Simulation summary

compound & symmetry & system & functional & remark & result & measured \\
\hline
PdCs$_{2}$H$_{6}$ & Fm$\bar{3}$m & - & LDA & without LO-TO splitting & top zone-centre optical mode 1972 1/cm & - \\
GePb$_{2}$Te$_{3}$ & P$\bar{3}$m1 & - & PET-OMAD-S (machine-learned potential) & - & V/N 30.7 Å³/atom & - \\
Bi$_{2}$ScAsSe$_{4}$Te$_{2}$ & Cm & - & PET-OMAD-S+D3(BJ) (machine-learned potential) & - & E$_{f}$ -0.52 eV per atom & - \\
NiCo$_{2}$Ru$_{2}$ & P2/m & - & HSEsol & doubtful: the cell isn't fully relaxed & computed band gap 0.00 eV & - \\
ZnMgSSe & P6$_{3}$mc & at 1 GPa & r2SCAN & - & a-axis length 3.995 Å; lattice parameter c 12.95 Å; crystallographic density D$_{x}$ 3.726 g/cc; mean nearest-neighbour distance 2.383 Å; shortest S nearest-neighbour distance 2.328 Å; first-shell S bond distance (max.) 2.423 Å & - \\
TlMgAsCl$_{6}$ & P312 & on the lattice of MgTlSbCl6 & r2SCAN & without LO-TO splitting & top zone-centre optical mode 279 1/cm & - \\
HgZn4S2Se3 & R3m & - & HSE06 & - & min. optical phonon freq. at Γ (imag. as negative) 28.19 1/cm & - \\
GaBN$_{2}$ & P$\bar{4}$m2 & - & PET-OMAD-S (machine-learned potential) & - & shear modulus (VRH average) 169.2 GPa; Young's modulus (Voigt–Reuss–Hill average) 416.3 GPa; ω$_{max}$(Γ) of the simulation cell 922.6 1/cm; Hill-averaged Poisson ratio 0.230; polycrystalline longitudinal sound velocity 9.464 km/s; polycrystalline transverse sound velocity 5.601 km/s & - \\
Ga$_{4}$InN$_{2}$As$_{3}$ & R3m & at 1.5 GPa & r2SCAN+D3(BJ) & - & computed band gap 0.00 eV & - \\
Cs2RbMg3H9 & R-3m & -2% uniaxial strain along [11-20] & SevenNet-0 (machine-learned potential) & - & min. optical phonon freq. at Γ (imag. as negative) 51.76 1/cm & - \\
SnCo$_{4}$Ag & F$\bar{4}$3m & - & TM & - & E$_{f}$ 0.15 eV per atom & - \\
Sn$_{2}$Pb$_{2}$MgSe$_{5}$ & Imm2 & - & HSE06 & - & computed smallest direct gap 0.640 eV & - \\
MoPd3 & I4/mmm & - & HSE06 & without LO-TO splitting & top zone-centre optical mode 229 1/cm & - \\
AlCu$_{4}$Ti & Cmmm & - & r2SCAN & - & computed band gap 0.00 eV & - \\
hcp Al & P63/mmc & - & PBEsol & - & V/N 16.3 Å³/atom & Al (Fm-3m): volume = 16.60 Å³/atom (diffraction) \\
Sn$_{2}$CdZnP$_{2}$As$_{2}$ & C2 & +3% uniaxial strain along [001], other dimensions held & r2SCAN & without LO-TO splitting & top zone-centre optical mode 316 1/cm & - \\
MoCs$_{2}$OCl$_{5}$ & I4mm & - & HSE06 & - & min. optical phonon freq. at Γ (imag. as negative) 20.26 1/cm & - \\
Ag$_{4}$CaBaS$_{4}$ & C2/m & - & HSE06 & - & V/N 22.7 Å³/atom & - \\
BiCaBO$_{4}$ & C2/m & - & HSE06 & - & computed smallest direct gap 4.783 eV & - \\
Na2ThBrCl5 & Cm & - & r2SCAN+D3(BJ) & doubtful & hole effective mass (harmonic mean over directions) 2.689 m0 & - \\
CuCNSe & P6$_{3}$mc & - & r2SCAN & without LO-TO splitting & top zone-centre optical mode 2223 1/cm & - \\
In$_{4}$SnSe$_{7}$ & P$\bar{3}$m1 & - & r2SCAN & doubtful: it includes the strain energy of another functional's geometry & E$_{f}$ -0.61 eV per atom & - \\
In$_{2}$MgSe$_{3}$S & P1 & - & r2SCAN & - & V/N 28.0 Å³/atom & - \\
MgCsRbCl$_{4}$ & I4mm & - & r2SCAN & - & static dielectric constant ε$_{0}$ 6.7 & - \\